Simulation summary

Formula	Symmetry	System	Functional	Remark	Result	measured
La-Zn-Ga compound La3Zn3Ga2	Cmcm	-	r²SCAN	-	hyperbolic bandwidth 0.00 eV; C*ab 1; CIELAB L* 81; redness (a*) -1; CIE b* 0.0; smallest principal value of ħω_p 2.25 eV	-
1T-HfTe2	P-3m1	-	HSE06 with spin-orbit coupling	-	Eg (HSE06+SOC) 0.00 eV; E_inv (HSE06, negative for inverted bands) 0.49 eV	-
BaCu2GeS4	P3121	-	HSE06	-	calculated energy gap 2.47 eV	band gap 2.49 eV (UV-vis diffuse reflectance)
Al5As3Se3	Cm	(010) surface plane	r²SCAN	-	γ_surf 0.64 J m-2	-
CaZnTeSe	R3m	-	r2SCAN+rVV10	-	total magnetic moment per atom 0.00 μB/atom	-
calcium gallium arsenide (Ca5Ga2As6)	Pbam	(120) surface plane	r2SCAN+rVV10	perhaps lowered by a distortion	γ_surf 1.00 J m-2	-
AgGaTeS	Cc	-	HSE06	-	mean atomic volume 26.0 Å³/atom	-
Ga3SiCN3	Pm	-	r²SCAN	-	mean atomic volume 11.0 Å³/atom	-
gadolinium vanadium oxide (GdV2O4)	I4_1/amd	-	Boltzmann equation in r2SCAN	without scattering by electrons or spins	κL,max/κL,min (r2SCAN, 300 K) 1.26; lowest directional κL at 300 K (r2SCAN) 5.99 W/(m K); mean κ_lat at T = 300 K obtained by solving the phonon Boltzmann equation with r2SCAN force constants 7.03 W/(m K)	-
dysprosium iridium germanide (DyIrGe)	Pnma	-	r²SCAN	-	E_form -1.03 eV/atom	-
Mg3As2O8	I-4	temperature: 300, mass of: Mg, mass: 54.9	Boltzmann equation in PET-OMat, on a structure that the potential relaxed and DFT didn't, with Mg's mass set to 54.9	-	wave-like tunneling fraction of κL at 300 K from the Boltzmann transport equation with a machine learning potential and one element's atomic mass altered 22.13 %; MLP-BTE ratio of four-phonon to total scattering for heat-conducting modes at T = 300 K, with the mass of one atomic species altered 6.5 %; κ-weighted median phonon MFP at 300 K with mass substitution on one element (Boltzmann transport, ML force field) 31.8 nm; a-axis lattice thermal conductivity at 300 K (BTE, machine-learned potential, atomic mass of one element modified) 3.11 W/(m K); κL along b at 300 K (BTE, MLIP, one element's mass modified) 3.11 W/(m K); c-axis lattice thermal conductivity κl at T = 300 K from Boltzmann transport with a machine-learning force field (MLFF) and a modified mass for one atomic species 1.91 W/(m K)	-
scandium antimonide (Sc5Sb2)	Cmcm	-	r2SCAN+rVV10	-	E_form -0.76 eV/atom	-